First-principles data

[optB88-vdW] K₂TlAsCl₆ (No. 146), +0.8% equibiaxial strain in (11-20): volume = 31.5 Å³ per atom
[DFT (PBEsol)] InAl₂P₂As (No. 156), +4.5% equibiaxial strain in (10-10): volume = 24.2 Å³ per atom
[MACE-MPA-0 (machine-learned potential)] TaW3Ni2 (Fmm2): volume = 14.5 Å³ per atom
[MACE-MPA-0 (machine-learned potential)] NbCo3S4 (P-43m) (remark: not the ground state): volume = 18.1 Å³ per atom
[r2SCAN meta-GGA] GaAl2PAs2 (I-4m2): volume = 22.0 Å³ per atom
[HSE12s] Mg₄IrPdIn₂ (No. 187): volume = 19.5 Å³ per atom
[CHGNet 0.3.0 (machine-learned potential)] MnGe (No. 198), P = 15 GPa: volume = 11.9 Å³ per atom
[DFT (PBEsol)] SnGe3 (P3m1), -1% uniaxial strain along [11-20]: volume = 25.5 Å³ per atom
[r2SCAN meta-GGA] NaLi₅TePo₂ (No. 44): volume = 26.1 Å³ per atom
[r2SCAN+rVV10] Sc₆Tl₂InS₃ (No. 12): volume = 20.7 Å³ per atom
[r2SCAN+SOC] B19 MoIr: volume = 14.7 Å³ per atom; vs lab value: volume 14.64 Å³/atom (diffraction)
[HSE03] Sr3InO (Pm-3m): volume = 28.4 Å³ per atom
[DFT (PBEsol)] CdMgZnSSe2 (Cc): volume = 24.3 Å³ per atom
[PET-OMat-S (machine-learned potential)] Au₂CuSn (No. 123): volume = 18.0 Å³ per atom
[r2SCAN meta-GGA] Sr₃Al₂As₃P (No. 5), -1.2% uniaxial strain parallel to [100]: volume = 26.3 Å³ per atom
[PBE0+SOC] Ga₅N₂As₃ (No. 160): volume = 18.0 Å³ per atom